DFT results

At the r2SCAN meta-GGA level, a (100)-oriented Pt$_7$ZnSi$_2$ surface (I4/mmm) (d$_{slab}$ = 3.9 Å) shows a mean distance to the nearest neighbour of 2.431 Å, a distance between the film's outermost nuclei of 2.283 Å and a shortest distance between two atoms of 2.395 Å.

At the optB88-vdW level, a neutral Pt-site vacancy (VPt) (site 1 of 2) in TaPt$_3$Se$_8$ (P$\bar{3}$m1) (calculated in a cell of 36 atoms) shows a density of states within about 0.4 eV of the Fermi level of 0.456 states/eV per atom.

According to MACE-MPA-0 (machine-learned potential), a neutral Ru-site vacancy (VRu) (site 2 of 3) in WMoRu$_4$Ir$_2$ (Amm2) (relative to the pure elements, supercell of 32 atoms) has a formation energy of 2.76 eV.

When bulk PtNiSi (P-62m) is measured, the band gap is 0 eV (metallic, no gap). At the r2SCAN+rVV10 level, a (001)-oriented PtNiSi surface (P4/nmm) (d$_{slab}$ = 12.0 Å) shows a computed band gap of 0.00 eV.